Calculated properties

PBE+D3(BJ) run on CdI2 (R-3m) finished: volume = 35.4 Å³/atom; vs experimental value: CdI2 (P3m1): volume = 35.45 Å³/atom (diffraction)
DFT (PBEsol) run on CoNiB2 (P2_1/m) finished: shortest distance between two atoms = 1.810 Å
PBE+D3(BJ) run on Sb2SeTe2 (R3m), freestanding sheet, 1L nanosheet finished: cleavage energy = 0.48 J/m2
DFT (PBE) run on ordered Sc0.75Al0.25N (Pmmm) finished: shear modulus (Hill average) = 152.1 GPa, Young's modulus (Hill average) = 366.1 GPa
PET-MAD-S 1.6 (machine-learned potential) run on Ga4Sb3Bi (Pmm2) finished: formation energy = -0.18 eV/atom
DFT-LDA run on Ta3CN2 (R32), Bi dopant on a Ta site, 1/12 substitution (remark: doubtful: it includes the strain energy of another functional's geometry) finished: substitution energy = 6.14 eV
DFT-LDA run on FeB-type TiSi (Pnma) (remark: doubtful: the average over energy may be far from the value at the Fermi level itself, and can even change the other way) finished: density of states within about 0.4 eV of the Fermi level = 0.430 states/eV per atom
DFT (PBE) run on Mg2HgZnTe4 (R3m), (11-20) surface, 4.6 Å film finished: ionization energy = 5.56 eV